r²SCAN gives cubic AlLiNa2H6 (Fm-3m, cubic) a D_calc of 1.48 g/cm^3, an energy relative to the most stable decomposition products of -11 meV per atom and an energy of cohesion of 2.44 eV per atom. In the lab, it shows a density of 1.405 g/cm³.

r²SCAN gives rhombohedral CaNaSb3O9 (R-3, rhombohedral) an atomic volume of 13 A^3/atom.

r²SCAN gives triclinic V6PbS8 (P1, triclinic) a largest local moment of 1.85 μ_B, a magnetization of 0.00 T, a magnitude of the spin polarization at the Fermi level of 0.0 % and a magnetic energy difference ΔE = E_other − E_FM (lowest-energy other order) of -279 meV per magnetic atom.

r²SCAN gives tetragonal Co2KP2 (I4/mmm, tetragonal) an atomic volume of 17 A^3/atom.

r²SCAN predicts that orthorhombic Os3ScB4 (Cmcm, orthorhombic) has a D_calc of 12.82 g/cm^3, an energy relative to the most stable decomposition products of 27 meV per atom, an energy of cohesion of 7.14 eV per atom and a Fermi-level density of states of 0.20 per eV per atom.

r²SCAN+D4 predicts that monoclinic Ge3Si2Te5 (Cm, monoclinic) has a calculated difference between the minimum direct gap and the fundamental band gap of the freestanding monolayer of 0.09 eV, a monolayer ionization potential of 5.58 eV, a ΔE_vac across an isolated layer of 0.18 eV, a calculated band gap increase from bulk to freestanding monolayer of 1.72 eV and a 2D magnetization M_2D of a freestanding layer of 0 μB per nm².

r²SCAN predicts that tetragonal Pa8ThLa (P4/nmm, tetragonal) has a formation energy of 0.1 eV per atom.

r²SCAN gives a (110)-oriented tetragonal Pd2HfCa surface (P4/mmm, tetragonal) a surface energy σ of 1.1 J m-2.

r²SCAN gives tetragonal Al2MgS4 (I-4, tetragonal) a formation energy of -1.4 eV per atom.

GGA-PBE predicts that the (001) surface of CaCo2Ge2 (I4/mmm) (another cut, no spin) has a surface energy σ of 1.1 J m-2.

GGA-PBE predicts that tetragonal IrCa2 (P4_2/mnm, tetragonal) has a D_calc of 4.87 g/cm^3, an energy of cohesion of 3.82 eV per atom and a Fermi-level density of states of 0.91 per eV per atom.

r²SCAN gives cubic FeCo2Si (Fm-3m, cubic) a total magnetic moment per atom of 1.5 μB per atom. Measurements on it find a saturation moment per atom of 1.48 μB (1.8 K, SQUID magnetometry).